Simulation summary

With PBEsol, we obtain for LiRuC2O6 (#148) a bulk modulus B of 83 GPa.
Calculations on Mg3YTe4 (#65) with PET-OMAD-S (machine-learned potential) yield a bulk modulus B of 51 GPa.
Calculations on SrWNiAs2 (#119) with MACE-MPA-0 (machine-learned potential) yield a wavenumber of the lowest-lying optical phonon at the Brillouin zone centre (negative if imaginary) of 63.56 1/cm.
With PBEsol+SOC, we obtain for Rb2PuCl6 (#164) (remark: doubtful: the gap is so narrow that the bands may be inverted) a conduction-band effective mass of 5.25 mₑ.
Calculations on YbNiAs (#189) (P = 6 GPa) with r²SCAN yield a lattice parameter along the a axis of 6.359 Å, a unit cell dimension c of 4.117 Å, a crystal density of 10.60 g/cc, a mean nearest-neighbour (NN) spacing of 2.594 Å and an average distance from the Ni site to its 12 nearest neighbors of 2.805 Å.
With HSE06+BSE, we obtain for SO3 (#114) (P = 4 GPa) a ground-state direct-exciton binding energy of 1.960 eV, a spectral position of the lowest-energy bright exciton of 6.143 eV and a refractive index at 589 nm including excitonic effects of 1.748.
With WC, we obtain for D022 TaPd3 (+2.4% uniaxial deformation along [100]) a computed VBM–CBM gap of 0.0 eV.
Calculations on ZrMnO4 (#14) with WC yield a total magnetic moment per atom of 0.0 μB/atom.
Calculations on Ag (#229) (P = 7.5 GPa) with SCC-DFTB (tight binding) yield a computed VBM–CBM gap of 0.0 eV. In the lab, Ag (Fm-3m) at ambient pressure shows a band gap of 0 eV (a metal, no gap).
With SevenNet-l3i5+D3(BJ) (machine-learned potential), we obtain for InGaS3 (#36) (+1.2% (010) biaxial strain) a mean atomic volume of 22 Å3/atom.
Calculations on SbNiF6 (R-3) with PBEsol yield a mean atomic volume of 15 Å3/atom.
With PBEsol, we obtain for LuInO3 (#161) a bulk modulus B of 160 GPa.
Calculations on BeAg2SnTe3S (P1) with LDA yield a heat of formation of -0.2 eV atom⁻¹.
Calculations on Mn12Si5 (#155) with BEEF-vdW yield a near-Fermi-level density of states (DOS, window half-width ≈ 0.4 eV) of 0.959 states/eV per atom, a spin polarisation of the electronic states near the Fermi level of 4.73 % and a largest single-site spin moment (m_max) of 1.830 μ_B.
Calculations on chalcopyrite CuGaTe2 (#122) with PBE0 yield a computed lowest direct bandgap of 1.911 eV. Experimentally, it has a band gap of 1.23 eV (chalcopyrite).
Calculations on TiGeO4 (#82) ((001)-plane biaxial strain: +1.5%, cell clamped out of plane) with r²SCAN yield a conduction-band effective mass of 2.26 mₑ.
Calculations on TaMnPd6 (P-6m2) with PBEsol yield a near-Fermi-level density of states (DOS, window half-width ≈ 0.2 eV) of 0.274 states/eV per atom, a spin polarisation of the electronic states near the Fermi level of 28.68 % and a largest single-site spin moment (m_max) of 3.956 μ_B.
Calculations on Au5Sn (R32) with PET-OMat-S (machine-learned potential) yield a mean atomic volume of 19 Å3/atom. Experimentally, it has a volume of 17.88 Å³/atom (diffraction).
With mBEEF, we obtain for CO2 (#60) a computed VBM–CBM gap of 7.1 eV.
Calculations on CrN (#194) (-1% uniaxial deformation along [1-100]) with r²SCAN yield a mean atomic volume of 8 Å3/atom. In experiments on unstrained CrN (Fm-3m), the volume is 8.92 Å³/atom (diffraction).
Calculations on Fe2CuCo2NiGa2 (P-4m2) with vdW-DF-cx yield a total magnetic moment per atom of 0.9 μB/atom.
Calculations on C9H8BrNO2 (P-1) (at 2 GPa) with r2SCANh yield a computed VBM–CBM gap of 2.5 eV.
Calculations on ordered Sc0.6Ga0.4N (#119) (at the lattice parameters of In3Ga2N5) with r²SCAN yield an elastic tensor component C33 of 199.1 GPa, an elastic tensor component C44 of 71.37 GPa, a Poisson's ratio from the Hill-averaged bulk and shear moduli of 0.307, a longitudinal acoustic velocity (polycrystalline average) of 7.213 km/s, a vt (polycrystal) of 3.804 km/s and a ΘD (elastic) of 527.3 K.
With r²SCAN, we obtain for In2SiO (#122) a near-Fermi-level density of states (DOS, window half-width ≈ 0.2 eV) of 0.086 states/eV per atom.
Calculations on Nb3Ni2Si3Ge (#8) with r2SCAN-L (remark: doubtful: it includes the strain energy of another functional's geometry) yield a heat of formation of -0.4 eV atom⁻¹.
With RS-DDH, we obtain for BeZn5S5Se (P3m1) a computed lowest direct bandgap of 3.111 eV.
Calculations on C18H12N2S2 (#5) with rVV10 yield a mean atomic volume of 11 Å3/atom. When it is measured, the volume is 11.02 Å³/atom (100 K, diffraction).
With revTPSS, we obtain for Ag3Zn2F7 (#139) (P = 16 GPa) a computed lowest direct bandgap of 1.412 eV.
Calculations on ordered In0.5Al0.5As0.75Sb0.25 (#160) with PET-OMat-S (machine-learned potential) (remark: without LO-TO splitting) yield a highest Γ-point phonon frequency of 343 1/cm.
With LDA, we obtain for ordered W0.75Mo0.25Mn2 (#156) a near-Fermi-level density of states (DOS, window half-width ≈ 0.4 eV) of 1.272 states/eV per atom.
With MS0, we obtain for TlFeF6 (#148) a total magnetic moment per atom of 0.6 μB/atom.
Calculations on Co3Ni3Cu (Cm) with HISS yield a computed VBM–CBM gap of 0.0 eV.